Computed values

When BaSrRhH$_5$ (space group Imm2, orthorhombic) is calculated with PET-OMat-S (machine-learned potential), the average volume per atom is 15 Å3/atom. When manganese aluminum (space group Pmma, orthorhombic) is calculated with DFT (PBEsol), the average volume per atom is 13 Å3/atom. We ran HSE06 hybrid DFT on thortveitite-type scandium pyrogermanate and found that its average volume per atom is 12 Å3/atom. When Rb$_2$NaIrBr$_6$ (space group P-3m1, trigonal) is calculated with r2SCAN meta-GGA, the average volume per atom is 33 Å3/atom. We ran DFT (PBEsol) on L21 VNi$_2$Al and found that its average volume per atom is 12 Å3/atom. When AlN (space group Fm-3m) is calculated with HSE06 hybrid DFT, the average volume per atom is 8 Å3/atom. In experiments on AlN (P63mc), the volume is 10.43 Å³/atom (diffraction). When MgCdSe2 (space group Cm) is calculated with HSE06 hybrid DFT, the average volume per atom is 28 Å3/atom. When Ti$_2$Rh$_6$B (space group Fm-3m, cubic) is calculated with r²SCAN+rVV10, the average volume per atom is 13 Å3/atom. When Co2Ni (space group I41/amd) is calculated with PET-OMat-S (machine-learned potential), the average volume per atom is 11 Å3/atom. We ran PET-MAD-S 1.6 (machine-learned potential) on SrMgSe2 (space group R-3m) and found that its average volume per atom is 25 Å3/atom. When Al2SeSTe (space group Cc) is calculated with DFT (PBEsol) (remark: doubtful: two programs disagree under PBEsol), the average volume per atom is 26 Å3/atom. We ran GFN1-xTB (tight binding) on Ir8Ni (space group Immm) and found that its average volume per atom is 15 Å3/atom. When Sr$_2$Ag$_2$In (space group C2/c, monoclinic) is calculated with DFT (PBEsol), the average volume per atom is 27 Å3/atom. When cobalt tellurite (space group Pnma, orthorhombic) is calculated with HSE06 hybrid DFT (remark: not the ground state), the average volume per atom is 12 Å3/atom. When La3Y2ScO6 (space group C2/m) is calculated with r2SCAN meta-GGA, the average volume per atom is 20 Å3/atom. When UPt3 (space group P63/mmc) is calculated with r2SCAN meta-GGA (remark: doubtful), the average volume per atom is 18 Å3/atom. Experimentally, it has a volume of 17.62 Å³/atom (diffraction). We ran HSE06 hybrid DFT on Cu4In2Al2S6TeSe (space group P1) and found that its average volume per atom is 21 Å3/atom. When nadorite (PbSbO$_2$Cl) is calculated with DFT (PBEsol), the average volume per atom is 18 Å3/atom. In the lab, it shows a volume of 18.69 Å³/atom (diffraction). When Pd4Cu5 (space group I4/mmm) is calculated with r2SCAN meta-GGA, the average volume per atom is 13 Å3/atom. We ran r2SCAN meta-GGA on KHfTe$_2$ (space group R3m, rhombohedral) and found that its average volume per atom is 31 Å3/atom. When Tl2MnBr6 (space group Fm-3m) is calculated with PET-OMat-S (machine-learned potential), the average volume per atom is 32 Å3/atom. When AuCu3In (space group Imma) is calculated with DFT (PBEsol), the average volume per atom is 14 Å3/atom. When CuSn$_4$ (space group P4/nbm, tetragonal) is calculated with r2SCAN meta-GGA, the average volume per atom is 24 Å3/atom. We ran r2SCAN meta-GGA on ZrTaRu (space group I4mm) and found that its average volume per atom is 18 Å3/atom.